Task: estimate the GGA-PBEsol result for InAsAlN3 (P21, #4).
Answer: mean atomic volume 13 Å³ per atom

Q: What does PET-OMat-S (machine-learned potential) give for TaCrTiC (P-3m1, #164) (P = 15 GPa)?
A: The mean atomic volume is 12 Å³ per atom.

Q: What does CHGNet 0.3.0+D3(BJ) (machine-learned potential) give for ordered In0.25Ga0.75As0.5Sb0.5 (Pm, #6) (-2% equibiaxial strain in (001))?
A: The mean atomic volume is 27 Å³ per atom.

Q: What does optB88-vdW give for Si5C3Ge2 (P3m1, #156)?
A: The mean atomic volume is 14 Å³ per atom.

Task: estimate the GGA-PBEsol result for CoCu (P63/mmc, #194) (+0.8% [1-100] uniaxial strain).
Answer: mean atomic volume 11 Å³ per atom

Task: estimate the GGA-PBEsol result for TaNbO5 (Pmn21, #31) (+1.5% [001] uniaxial strain).
Answer: mean atomic volume 14 Å³ per atom

Q: What does r²SCAN give for hexagonal lithium antimonide (P = 4.5 GPa)?
A: The mean atomic volume is 18 Å³ per atom.
Experiment gives Li3Sb (P63/mmc) at ambient pressure a volume of 19.88 Å³/atom (diffraction).

Q: What does SevenNet-l3i5 (machine-learned potential) give for In2GaN2Sb (P3m1, #156)?
A: The mean atomic volume is 19 Å³ per atom.

Q: What does GGA-PBEsol give for LaZn2 (Imma)?
A: The mean atomic volume is 21 Å³ per atom.
Measurements on it find a volume of 23.00 Å³/atom (diffraction).

Task: estimate the GGA-PBEsol result for HfMoN2 (Pnnm).
Answer: mean atomic volume 11 Å³ per atom

Task: estimate the GFN1-xTB (tight binding) result for BAl5As6 (Pmm2, #25).
Answer: mean atomic volume 20 Å³ per atom

Task: estimate the GFN1-xTB (tight binding) result for ordered Sn0.25Si0.25Ge0.5 (P3m1, #156) (-2.4% [11-20] uniaxial strain).
Answer: mean atomic volume 25 Å³ per atom

Q: What does MACE-MPA-0 (machine-learned potential) give for ordered Ta2.5Nb2.5Si3 (I-4, #82) (+0.8% equibiaxial strain in (001))?
A: The mean atomic volume is 16 Å³ per atom.

Q: What does PET-OMat-S (machine-learned potential) give for Ba2TiRuO6 (P4/mmm, #123) (-2% equibiaxial strain in (001))?
A: The mean atomic volume is 13 Å³ per atom.

Q: What does GGA-PBE give for Cd4Te3Se (P-43m) (+0.5% biaxial strain in the (111) plane)?
A: The mean atomic volume is 35 Å³ per atom.

Task: estimate the GGA-PBEsol result for LaInSeTe (R3m).
Answer: mean atomic volume 33 Å³ per atom

Q: What does CHGNet 0.3.0 (machine-learned potential) give for MnFe (P4/mmm, #123)?
A: The mean atomic volume is 11 Å³ per atom.

Task: estimate the GGA-PBEsol result for delta-molybdenum mononitride (P63mc, #186) (-2% equibiaxial strain in (0001)).
Answer: mean atomic volume 10 Å³ per atom
Measurements on unstrained MoN (P63mc) find a volume of 10.01 Å³/atom (diffraction).

Q: What does PET-MAD-S 1.6 (machine-learned potential) give for AuZn2 (Fm-3m, #225)?
A: The mean atomic volume is 18 Å³ per atom.

Task: estimate the PET-OMAD-S (machine-learned potential) result for Ta3VSe10 (Amm2, #38).
Answer: mean atomic volume 32 Å³ per atom

Q: What does GGA-PBE give for Sr2SnTiO6 (Pmm2)?
A: The mean atomic volume is 13 Å³ per atom.

Task: estimate the optB88-vdW result for rocksalt lead selenide.
Answer: mean atomic volume 31 Å³ per atom
When it is measured, the volume is 28.71 Å³/atom (diffraction).

Q: What does GGA-PBEsol give for YScInN3 (Imm2, #44)?
A: The mean atomic volume is 13 Å³ per atom.

Q: What does AM05 give for Ca2ZrTaO6 (P4/mmm, #123)?
A: The mean atomic volume is 13 Å³ per atom.

Q: What does PET-OMat-S (machine-learned potential) give for MnFeAs (P4/nmm) (-1.5% uniaxial strain along [110])?
A: The mean atomic volume is 13 Å³ per atom.
Experiment gives unstrained MnFeAs (P4/nmm) a volume of 14.00 Å³/atom (diffraction).

Task: estimate the PW91 result for Lu2CuGa8 (P4/mmm, #123).
Answer: mean atomic volume 18 Å³ per atom

Q: What does PBE+U give for Gd2PrTa2C6 (I4/mmm, #139)?
A: The mean atomic volume is 16 Å³ per atom.

Task: estimate the GGA-PBEsol result for orthorhombic lead chloride (+2.4% equibiaxial strain in (010)).
Answer: mean atomic volume 26 Å³ per atom
As measured, unstrained PbCl2 (Pnma) has a volume of 25.91 Å³/atom (diffraction).

Q: What does GGA-PBEsol give for TiVCN (R3m)?
A: The mean atomic volume is 9 Å³ per atom.

Task: estimate the revPBE result for RbLuSbI (R3m, #160) (P = 4 GPa).
Answer: mean atomic volume 35 Å³ per atom

Q: What does MS2 give for alpha-tin (Fd-3m, #227)?
A: The mean atomic volume is 35 Å³ per atom.
As measured, Sn (Fd-3m) has a volume of 34.19 Å³/atom (diffraction).

Task: estimate the AM05 result for Zr2CN (C2/m, #12).
Answer: mean atomic volume 12 Å³ per atom